compound & symmetry & case & measured & functional & remark & result \\
\hline
monoclinic bismuth bromide & #12 & +1% biaxial strain in the (001) plane & - & HSE06+BSE & - & binding energy of the lowest direct exciton 0.561 eV; refractive index at 589 nm with excitons 2.597 \\
trigonal CGe2NZr4 & #164 & - & - & GGA-PBEsol & - & volume 15.8 Å³/atom \\
CaNiSi2 & R3m & - & - & r²SCAN & - & phonon-limited resistivity at 300 K 20.1 μΩ cm \\
delafossite AgAlO2 & R-3m & at 3 GPa & AgAlO2 (3-layer polytype, R-3m) at ambient pressure: highest zone-centre phonon = 711 cm⁻¹ (powder, Raman) & r²SCAN & without LO-TO splitting & top optical phonon 727 cm-1 \\
CsKCdO2 & C2/m & - & - & MACE-MPA-0 (machine-learned potential) & - & shear modulus (Hill average) 8.61 GPa; Young's modulus (Hill average) 23.06 GPa; Poisson's ratio (Hill average) 0.339; longitudinal speed of sound in a polycrystal 2.880 km/s; transverse speed of sound in a polycrystal 1.423 km/s; elastic Debye temperature 163.3 K \\
Mg2PbSiP4 & I-4 & on the lattice of Mg2PbSiAs4 & - & HSE & - & calculated band gap 1.51 eV \\
trigonal SSe7Zn8 & #156 & - & - & GGA-PBEsol & - & energy of formation -0.68 eV/atom \\
tetragonal Ag2InSc3 & #123 & - & - & PET-MAD-S 1.6 (machine-learned potential) & - & lowest optical phonon at the zone centre (negative if imaginary) 73.79 cm⁻¹ \\
tetragonal Ag2InMg3 & #123 & - & - & r²SCAN+SOC & - & volume 19.5 Å³/atom \\
orthorhombic F7RbSc2 & #65 & - & - & LDA & - & volume 13.5 Å³/atom \\
tetragonal AgF4Sc & #123 & - & - & WC & - & energy of formation -2.83 eV/atom \\
orthorhombic GaTi3Zn2 & #65 & - & - & GGA-PBEsol & - & volume 14.9 Å³/atom \\